Crystal  Space group  observed  Functional  Result
F10Fe2Pb3  Immm  -  r2SCAN  maximum atomic magnetic moment μ_max 3.51 μB; saturation magnetization 0.00 T; energetic preference for ferromagnetism over the lowest-lying alternative ordering -2 meV per magnetic atom
LiLu5O12Ti2  P-1  -  r2SCANh  atomic volume 11 Å^3/atom
BaPbMnO4  I4mm  -  r2SCAN  calculated bandgap energy 0.4 eV
Bi4Ge3O12  I-43d  volume = 15.22 Å³/atom (diffraction)  HSE06  atomic volume 16 Å^3/atom